formula & symmetry & experimental value & method & remark & result \\
\hline
SrFe2As2 & I4/mmm & - & revPBE+D3 & in its own antiferromagnetic order & net magnetic moment μ 0.00 μB/atom \\
Ir₃La & R3̄m, no. 166 & - & HSE06 & - & formation energy per atom -0.60 eV per atom \\
Nb₄O₁₅Sr₅ & P3̄c1, no. 165 & - & PBEsol & of the electrons alone, at long wavelengths & index of refraction (n) 2.22; birefringence magnitude 0.150 \\
Cu3Au-type CrPt₃ & - & volume 14.52 Å³/atom (diffraction) & r2SCAN+rVV10 & - & volume per atom 14.6 Å^3/atom \\